Computed values

Compound; Space group; Case; Theory; Remark; Theoretical bandgap energy [eV]; measured
H4K2NP; Pm; -; GW (G0W0@PBE); -; 4.10; -
4H-Ge; P63/mmc; (0001) slab, slab thickness 13.3 Å, H-passivated; rev-vdW-DF2; doubtful: the gap is so narrow that the bands may be crossed or inverted; 0.05; -
ordered Hf0.5Zr0.5S2; P21/m; 2D sheet, 1L; vdW-DF; -; 1.16; -
Ge2HfSn; R3m; (11-20) slab, 4.3 Å slab; DFT-LDA; -; 0.00; -
CuN3Si2; Cmc21; (110) slab, 4.7 Å slab; HSE06 hybrid DFT; -; 4.25; -
Al2AsGaP2; Imm2; (010) slab, 5.9 Å slab; PBEsol+D3(BJ); -; 0.21; -
GePtS2Se2; P2/m; -; rVV10; -; 0.26; -
AlRu; R-3m; -; LAK; -; 0.00; AlRu (Pm-3m): band gap 0 eV (metallic, no gap)